{"formula": "ThRu2SiC", "sg": "No. 63", "xc": "GGA-PBEsol", "cell volume per atom [Å³/atom]": 15.5}
{"formula": "K2LiCoCl6", "sg": "No. 164", "xc": "HSE", "calculated Eg (direct) [eV]": 3.54}
{"formula": "RbBeNbO4", "sg": "No. 4", "xc": "r²SCAN", "remark": "without LO-TO splitting", "highest-frequency Γ mode without LO–TO splitting [cm-1]": 938}
{"formula": "chalcopyrite ZnGeAs2", "sg": "I-42d", "case": "temperature: 300", "experiment": "volume = 22.40 Å³/atom (diffraction)", "xc": "self-consistent phonons (a learned potential corrected by r²SCAN, on DFT's structure as the potential relaxed it when warm)", "lowest static phonon frequency in the supercell at 300 K (SCPH, r2SCAN-corrected potential) [cm-1]": 42, "static frequency of the softest cell-doubling mode at 300 K (SCPH, r2SCAN-corrected potential) [cm-1]": 59, "lowest static optical phonon frequency at Γ (SCPH, r²SCAN-corrected potential, 300 K) [cm-1]": 73, "static ω of the lowest optical phonon at Γ (if polar, T = 300 K, SCPH, r²SCAN-corrected ML potential) [cm-1]": 73, "anharmonicity score σ^A at 300 K from SCPH using an r2SCAN-corrected MLIP": 0.19, "volume at 300 K from SCPH with an r2SCAN-corrected machine-learned potential [Å³/atom]": 22.70}
{"formula": "melilite-type strontium zinc silicate", "xc": "r²SCAN", "enthalpy of formation [eV per atom]": -3.02}
{"formula": "Al3AsSe2S", "sg": "No. 38", "xc": "r²SCAN+rVV10 with independent particles and HSE06's gap, at long wavelengths", "Δn(ω→0) in the IPA": 0.011, "index of refraction n(λ → ∞) at the independent-particle level": 2.41}
{"formula": "HgGaBSe4", "sg": "No. 82", "xc": "r²SCAN+rVV10", "remark": "without LO-TO splitting", "highest-frequency Γ mode without LO–TO splitting [cm-1]": 592}
{"formula": "PbICl (lead chloride iodide)", "sg": "No. 166", "xc": "r²SCAN+rVV10", "cell volume per atom [Å³/atom]": 35.7}